DFT results

Q: What does PBE+D3(BJ) give for Zr2Se3S in Cm, no. 8 (+1% biaxial strain in the (100) plane)?
A: The a-axis length is 13.53 Å, the lattice parameter b is 3.746 Å, the c-axis length is 6.476 Å, the mass density is 5.204 g/cm3, the average nearest-neighbour interatomic distance is 2.621 Å and the smallest first-neighbour distance of zirconium is 2.557 Å.

Q: What does DFT-PBE give for FeNiB2 in Pmc2_1, no. 26 (-1.5% uniaxial strain along [100])?
A: The a-axis length is 3.006 Å, the lattice parameter b is 3.951 Å, the c-axis length is 5.299 Å, the mass density is 7.187 g/cm3, the average nearest-neighbour interatomic distance is 1.955 Å and the smallest first-neighbour distance of nickel is 2.104 Å.

Task: estimate the DFT-PBEsol result for Hf3Zr2N5 in R-3m, no. 166 (-1.5% biaxial strain in the (0001) plane).
Answer: a-axis length 3.144 Å, c-axis length 39.70 Å, mass density 11.55 g/cm3, average nearest-neighbour interatomic distance 2.228 Å, smallest first-neighbour distance of zirconium 2.279 Å and largest Zr–ligand distance in the first coordination shell 2.284 Å

Task: estimate the DFT-PBEsol result for MgZn3O4 in Cm, no. 8 (-0.5% uniaxial strain along [001]).
Answer: a-axis length 11.80 Å, lattice parameter b 3.262 Å, c-axis length 5.581 Å, mass density 4.987 g/cm3, average nearest-neighbour interatomic distance 1.968 Å and smallest first-neighbour distance of magnesium 1.959 Å

Task: estimate the rev-vdW-DF2 result for WMoSb2Cl2 in P-6m2, no. 187.
Answer: a-axis length 3.173 Å, c-axis length 14.54 Å, mass density 7.784 g/cm3 and average nearest-neighbour interatomic distance 2.683 Å

Task: estimate the DFT-PBE result for TiNbAl6 in Cmmm, no. 65.
Answer: a-axis length 5.440 Å, lattice parameter b 8.644 Å, c-axis length 5.440 Å, mass density 3.929 g/cm3, average nearest-neighbour interatomic distance 2.714 Å and smallest first-neighbour distance of niobium 2.720 Å

Task: estimate the DFT-PBEsol result for a two-dimensional crystal of WSe2.
Answer: a-axis length 3.247 Å, lattice parameter b 5.878 Å, average nearest-neighbour interatomic distance 2.535 Å, out-of-plane distance between the outermost atoms 3.764 Å, smallest first-neighbour distance of tungsten 2.506 Å and largest W–ligand distance in the first coordination shell 2.768 Å

Q: What does DFT-PBEsol give for Ga4Al3SbAs6 in R3m, no. 160 (at 1.5 GPa)?
A: The a-axis length is 4.029 Å, the c-axis length is 69.10 Å, the mass density is 4.775 g/cm3, the average nearest-neighbour interatomic distance is 2.449 Å and the Sb-site bond length averaged over the 4 nearest neighbours is 2.566 Å.

Task: estimate the DFT-PBEsol result for In2Ga2PAs3 in Pm (-1.2% biaxial strain in the (001) plane).
Answer: a-axis length 5.728 Å, lattice parameter b 4.054 Å, c-axis length 8.327 Å, mass density 5.366 g/cm3, average nearest-neighbour interatomic distance 2.450 Å and smallest first-neighbour distance of phosphorus 2.364 Å

Task: estimate the DFT-PBE result for TaW in Imma, no. 74.
Answer: a-axis length 3.234 Å, lattice parameter b 4.562 Å, c-axis length 9.266 Å, mass density 17.73 g/cm3, average nearest-neighbour interatomic distance 2.773 Å and shortest interatomic distance involving W 2.748 Å

Task: estimate the DFT-PBEsol result for Mo3Mn3Pt2 in P-6m2, no. 187.
Answer: a-axis length 5.437 Å, c-axis length 4.223 Å, mass density 12.94 g/cm3 and average nearest-neighbour interatomic distance 2.567 Å

When MgSO4 (Cmcm) is measured, a = 5.169, b = 7.868, c = 6.467 Å (4.2 K, neutron powder diffraction, on the paper's own axes) and the density is 2.93 g/cm³.
Task: estimate the DFT-r2SCAN result for α-MgSO4.
Answer: a-axis length 5.171 Å, lattice parameter b 7.875 Å, c-axis length 6.426 Å, mass density 3.055 g/cm3, average nearest-neighbour interatomic distance 1.558 Å and smallest first-neighbour distance of magnesium 2.003 Å